[r2SCAN] Ir₄CuAl₅ (P4/mmm): unit-cell edge length a = 2.979 Å, lattice parameter c = 15.00 Å, mass density = 12.07 g/cm³, average nearest-neighbour interatomic distance = 2.582 Å, shortest nearest-neighbor distance = 2.562 Å
[r2SCAN] TaNb4N5 (Cm), O substituting for N (site 4 of 5), 10% O: unit-cell edge length a = 7.708 Å, unit cell dimension b = 2.949 Å, lattice parameter c = 10.06 Å, mean distance between the dopant and its 6 nearest neighbours = 2.250 Å, lattice volume change on a per-atom basis = 0.181 %
[r2SCAN] Co₃Ni₂Si₁₀ (I4/mmm), Zn_Si center (site 1 of 3), 10% Zn: unit-cell edge length a = 3.786 Å, lattice parameter c = 26.84 Å, mean distance between the dopant and its 4 nearest neighbours = 2.396 Å, lattice volume change on a per-atom basis = 1.653 %
[r2SCAN] Mg₂InPN₄ (Pmn2₁), Hg_In center, 1 in 8: unit-cell edge length a = 6.467 Å, unit cell dimension b = 5.656 Å, lattice parameter c = 5.233 Å, mean distance between the dopant and its 4 nearest neighbours = 2.318 Å, lattice volume change on a per-atom basis = 0.471 %
[r2SCAN] Mn₃Fe₆Pt₂Pd (Pmm2), Au_Pt center (next to 6 Fe, 6 Mn, 1 Pd and 1 Pt), 1 in 4 (remark: doubtful: the cells may differ in a second way, such as a distortion that only some of them made, so their differences needn't come from the stated change): unit-cell edge length a = 3.999 Å, unit cell dimension b = 4.026 Å, lattice parameter c = 10.25 Å, mean distance between the dopant and its 14 nearest neighbours = 2.842 Å, lattice volume change on a per-atom basis = 0.800 %
[r2SCAN] CaLaFeSnO₆ (Pc), Cl_O center (site 6 of 6), 1 in 24 (remark: not the ground state): unit-cell edge length a = 5.608 Å, unit cell dimension b = 5.763 Å, lattice parameter c = 9.683 Å, mean distance between the dopant and its 2 nearest neighbours = 2.402 Å, lattice volume change on a per-atom basis = 3.311 %
[r2SCAN] cubic Laves phase TaCo₂: unit-cell edge length a = 6.754 Å; vs experiment: a = 6.72 Å (MgCu2 type (C15))
[r2SCAN] TiNbZnSn (Pmmm): unit-cell edge length a = 3.966 Å, unit cell dimension b = 4.056 Å, lattice parameter c = 4.304 Å
[r²SCAN+D3(BJ)] Bi₁₂S₂₃I (Cm): unit-cell edge length a = 16.00 Å, unit cell dimension b = 12.12 Å, lattice parameter c = 11.48 Å
[r2SCAN] RuCo₂CuAl₄ (C2/m), Ni_Co center, 1 in 8: unit-cell edge length a = 5.575 Å, unit cell dimension b = 5.574 Å, lattice parameter c = 6.880 Å, mean distance between the dopant and its 8 nearest neighbours = 2.477 Å, lattice volume change on a per-atom basis = 0.288 %
[PBEsol] gadolinium niobate (C2/c), Sn_Nb center, 1 in 4: unit-cell edge length a = 7.122 Å, unit cell dimension b = 11.00 Å, lattice parameter c = 5.125 Å, mean distance between the dopant and its 4 nearest neighbours = 1.995 Å, lattice volume change on a per-atom basis = 0.714 %
[r2SCAN] Ti₄Pt₃NiGe₄ (P-4m2): unit-cell edge length a = 4.137 Å, lattice parameter c = 11.84 Å
[r2SCAN] CaY₂Au₃ (P4/mmm), Pt_Au center (14-fold site), 1 in 12: unit-cell edge length a = 3.591 Å, lattice parameter c = 10.75 Å, mean distance between the dopant and its 14 nearest neighbours = 3.270 Å, lattice volume change on a per-atom basis = -0.755 %
[r²SCAN+rVV10] chromium pentafluoride (Pbcm): unit-cell edge length a = 7.482 Å, unit cell dimension b = 7.499 Å, lattice parameter c = 5.498 Å; vs experiment: a = 7.829, b = 7.534, c = 5.518 Å (on the paper's own axes)
[r2SCAN] ScIn₅N₆ (P31m), C_N center (site 2 of 3), 1 in 18: unit-cell edge length a = 6.154 Å, lattice parameter c = 5.703 Å, mean distance between the dopant and its 4 nearest neighbours = 2.204 Å, lattice volume change on a per-atom basis = 0.617 %
[PBEsol] Mg3La, (0001) film, about 8 Å thick: unit-cell edge length a = 6.853 Å, average nearest-neighbour interatomic distance = 3.226 Å, thickness d from the bottommost to the topmost atom = 5.514 Å
[r2SCAN] BaAuAl2Ge (I4mm): unit-cell edge length a = 4.444 Å, lattice parameter c = 11.37 Å
[PBEsol] L12 NbRh₃, Ta_Rh center, 16.7% Ta: unit-cell edge length a = 3.896 Å, mean distance between the dopant and its 12 nearest neighbours = 2.755 Å, lattice volume change on a per-atom basis = 3.969 %
[r2SCAN] PtAl₅ (I4/mcm): unit-cell edge length a = 6.362 Å, lattice parameter c = 9.932 Å
[HSE06] SnGe₂Se₂Te (Cmc2₁): unit-cell edge length a = 17.80 Å, unit cell dimension b = 6.260 Å, lattice parameter c = 6.160 Å, mass density = 5.319 g/cm³, average nearest-neighbour interatomic distance = 2.675 Å, shortest nearest-neighbor distance = 2.525 Å
[r2SCAN] IrIn₃ (P4₂/mnm), Hg_In center (2-fold site), 1 in 24: unit-cell edge length a = 7.061 Å, lattice parameter c = 7.217 Å, mean distance between the dopant and its 2 nearest neighbours = 2.725 Å, lattice volume change on a per-atom basis = 0.089 %
[PBEsol] Ba₃UAgS₆ (R-3c), Cd_Ag center, 1 in 4: unit-cell edge length a = 12.12 Å, lattice parameter c = 13.68 Å, mean distance between the dopant and its 6 nearest neighbours = 2.789 Å, lattice volume change on a per-atom basis = 0.267 %
[r2SCAN] chalcopyrite cadmium tin arsenide (I-42d), Sb_As center, 1 in 16: unit-cell edge length a = 6.183 Å, lattice parameter c = 12.05 Å, mean distance between the dopant and its 4 nearest neighbours = 2.786 Å, lattice volume change on a per-atom basis = 1.347 %
[r2SCAN] HfAuIn (P-6m2), Mg_In center, 1 in 12 (remark: doubtful: the cells may differ in a second way, such as a distortion that only some of them made, so their differences needn't come from the stated change): unit-cell edge length a = 4.650 Å, lattice parameter c = 3.206 Å, mean distance between the dopant and its 3 nearest neighbours = 2.564 Å, lattice volume change on a per-atom basis = 0.404 %
[r2SCAN] La2Au4InGa3 (P-4m2): unit-cell edge length a = 4.495 Å, lattice parameter c = 10.72 Å
[r2SCAN] TiTaAl4 (I-4m2), Ga substituting for Al (next to 8 Al and 4 Ti), 1 in 16: unit-cell edge length a = 3.946 Å, lattice parameter c = 24.31 Å, mean distance between the dopant and its 12 nearest neighbours = 2.796 Å, lattice volume change on a per-atom basis = -0.112 %
[r2SCAN] chalcopyrite copper gallium selenide, Ti_Ga center, 1 in 8: unit-cell edge length a = 5.604 Å, lattice parameter c = 11.18 Å, mean distance between the dopant and its 4 nearest neighbours = 2.483 Å, lattice volume change on a per-atom basis = 0.562 %
[r2SCAN] Tl₂PbZrS₄ (C2/c): unit-cell edge length a = 15.55 Å, unit cell dimension b = 8.273 Å, lattice parameter c = 6.828 Å, β (conventional cell) = 108.9 degrees; vs experiment: a = 15.455, b = 8.214, c = 6.751 Å (on the paper's own axes)
[r2SCAN] LaAlTe₂ (Pm), Bi_Te center (next to 1 Al), 1 in 12: unit-cell edge length a = 4.510 Å, unit cell dimension b = 4.425 Å, lattice parameter c = 6.388 Å, average nearest-neighbor distance at the doped site = 2.716 Å, lattice volume change on a per-atom basis = 0.383 %
[PBEsol] Ti₄MnSe₈ (R-3m), As_Se center (3-fold site), 1 in 16: unit-cell edge length a = 7.006 Å, lattice parameter c = 18.66 Å, mean distance between the dopant and its 3 nearest neighbours = 2.517 Å, lattice volume change on a per-atom basis = -0.296 %
[r2SCAN] Mg₂Zn₅S₇ (R3m), Cd_Zn center (site 5 of 5), 1 in 15: unit-cell edge length a = 3.876 Å, lattice parameter c = 66.79 Å, mean distance between the dopant and its 4 nearest neighbours = 2.515 Å, lattice volume change on a per-atom basis = 1.274 %
[PBEsol] Al2BP2As (I-4m2), Si substituting for B, 1 in 5: unit-cell edge length a = 3.705 Å, lattice parameter c = 16.09 Å, mean distance between the dopant and its 4 nearest neighbours = 2.363 Å, lattice volume change on a per-atom basis = 2.477 %